Cd3S2Se in P63mc, under 2 GPa by GW (G₀W₀@r²SCAN) => calculated smallest direct gap 1.931 eV, median energy of the optical transitions 6.727 eV
AcInOSe2 in P4/nmm, using the AcInOS2 cell parameters by MS2 => calculated smallest direct gap 0.931 eV
vacancy-ordered double perovskite Rb2SeBr6 in Fm-3m, -2.4% uniaxial strain along [111] by DFT-r2SCAN => calculated smallest direct gap 2.201 eV
Cs2TlCl5 in I4mm, uniaxial [110] strain of +0.75% by DFT-HSE06 => calculated smallest direct gap 3.707 eV, hole mass (harmonic mean over directions) 2.784 m_e, energy relative to the unstrained cell 0.002 meV/atom, uniaxial stress, positive in tension 0.039 GPa
Y3TaO7 in Cmcm, [001]–[100] shear strain: +2.25% by HSE12s => calculated smallest direct gap 5.466 eV
Sr4Li3AgTe4F4 in I-42m, -3% uniaxial strain along [110], other dimensions held by CAM-B3LYP => calculated smallest direct gap 6.091 eV
lanthanum tantalate in Cmc21 by DFT-PBEsol => calculated smallest direct gap 3.455 eV
Lu2Cu2SrPbS6 in Amm2 by DFT-HSE06 => calculated smallest direct gap 2.694 eV, hole mass (harmonic mean over directions) 1.544 m_e
MgCu2SiSe4 in I-42m by DFT-PBEsol => calculated smallest direct gap 0.764 eV
triclinic rubrene (C42H28) in P-1 by DFT (LDA) => calculated smallest direct gap 1.336 eV [measured: band gap = 2.9 eV (lower end of the quoted range of measured gaps)]
CaB2F8 in P-3m1 by DFT-HSE06 => calculated smallest direct gap 10.47 eV
Sc2MoO6 in I-42m, using the Lu2MoO6 cell parameters by DFT-HSE06 => calculated smallest direct gap 4.733 eV, elastic constant C11 119.8 GPa, elastic constant C12 87.81 GPa, elastic constant C13 42.50 GPa, elastic constant C33 180.3 GPa, elastic constant C44 -13.40 GPa
Cd2Ge2PAs3 in C2, using the Hg2Ge2PAs3 cell parameters by M06 => calculated smallest direct gap 1.158 eV
C22H24Se4 in P-1, using the C22H24S4 cell parameters by HSE06+D3(BJ) => calculated smallest direct gap 2.147 eV, hole mass (harmonic mean over directions) 1.438 m_e
scheelite-type calcium molybdate in I41/a by WC => calculated smallest direct gap 3.362 eV [measured: band gap = 3.87 eV (powder, optical band gap)]
Na3Ag3As2 in R-3m by B1WC => calculated smallest direct gap 1.292 eV